With r2SCAN+D3(BJ), we obtain for BiIS [P3m1, No. 156] a volume per atom of 32.8 Å3/atom. Measurements on BiIS (Pnma) find a volume of 29.62 Å³/atom (diffraction).